Computed values

Compound	Space group	System	Method	Remark	Result	experiment
In4SiO8	C2/m	at 8 GPa	r2SCAN	-	longest center-to-vertex distance in the Si coordination polyhedron 1.693 Å; volume change -7.967 %	-
WBi2O6	C2/m	-3% uniaxial strain along [010]	B1WC	-	calculated smallest direct gap 3.359 eV	-
Hf4N	Cmce	-	MACE-MPA-0 (machine-learned potential)	-	formation energy from the elements -0.8 eV atom⁻¹	-
Ga2CdCoSr	P4/mmm	-	MACE-MPA-0 (machine-learned potential)	-	elastic constant C44 13.54 GPa; polycrystalline Poisson's ratio ν (Hill average) 0.286; vL (polycrystal) 4.151 km s⁻¹; polycrystalline transverse sound velocity 2.273 km s⁻¹; θD from the mean sound velocity 270.2 K	-
AuCuY2Mg3	P1	-	optB88-vdW	-	calculated Eg 0.0 eV	-
SnMnNa2S4	I-4	on the lattice of Na2MnSnSe4	HSE06	-	calculated Eg 2.6 eV	unstrained NaSn0.5Mn0.5S2 (alloy, trigonal, R-3m): band gap 0.7 eV
Cu3V	P6_3/mmc	-	PBEsol	not the ground state	mean atomic volume 12 Å³/atom	-
Co	Pm-3n	-	rSCAN	-	electronic DOS in a window of about ±0.2 eV centered on the Fermi energy 1.108 states/eV per atom; electron spin polarization in an energy window around EF -77.17 %; largest on-site spin moment 1.897 Bohr magnetons	Co (P63/mmc): ordered moment 1.71 μB (powder, for Co)
Cu2ZnSiSSe3	Cc	-	B3LYP	-	calculated Eg 2.0 eV	-
CdAu2GeS4	Pmn2_1	-	PBEsol	-	mean atomic volume 22 Å³/atom	-
ordered GaSe0.5S0.5	P-6m2	-	LDA	-	formation energy from the elements -0.6 eV atom⁻¹	-
SiSeS	Pm	-	r2SCAN+D3(BJ)	-	mean atomic volume 26 Å³/atom	-
FeCuPb2O3S	P4/nmm	-	r2SCAN	-	electronic DOS in a window of about ±0.4 eV centered on the Fermi energy 0.322 states/eV per atom; electron spin polarization in an energy window around EF -56.08 %; largest on-site spin moment 3.886 Bohr magnetons	-
GaCrMoC	P-3m1	-	PBEsol	without LO-TO splitting	ω_max(Γ) 696 cm-1	-
Ge3Si2C	P3m1	+3% uniaxial strain along [0001]	PBEsol	-	electronic DOS in a window of about ±0.4 eV centered on the Fermi energy 0.187 states/eV per atom; ΔE vs. the undeformed cell 10.17 meV atom⁻¹; stress along the uniaxial loading direction (positive for tension) 5.953 GPa	-
Ga3Al3AgSr	P4mm	-1.5% biaxial strain in the (100) plane	HSE06	-	calculated Eg 0.0 eV	-
Y3TaO7	Cmcm	+6.75% shear strain between [001] and [100]	r2SCAN	-	me* 0.97 mₑ	-
Ni3Fe2V	P4/mmm	+2.4% biaxial strain in the (001) plane	v2-sregTM	-	electronic DOS in a window of about ±0.2 eV centered on the Fermi energy 0.731 states/eV per atom; electron spin polarization in an energy window around EF -19.37 %; largest on-site spin moment 2.664 Bohr magnetons	-
Pd6CoFe	P4/mmm	at 10 GPa	HSE06	-	electronic DOS in a window of about ±0.2 eV centered on the Fermi energy 0.447 states/eV per atom; electron spin polarization in an energy window around EF -57.24 %; largest on-site spin moment 3.731 Bohr magnetons	-
LiNaGeTeO6	R3	+1% biaxial strain in the (0001) plane	HSE06	-	mean atomic volume 12 Å³/atom	-
Be2Mg3Se2Te3	Imm2	-	DD-r2SCANH	-	calculated Eg 3.4 eV	-
InScCu2S4	P222_1	-	PBEsol	-	me* 0.27 mₑ	-
IrMoTaMn	P4/nmm	-	rVV10	-	total energy with respect to the F-43m-ordered phase 10.30 meV atom⁻¹	-
KNi2IO6	R3	-	PBEsol	not the ground state; without LO-TO splitting	ω_max(Γ) 652 cm-1	-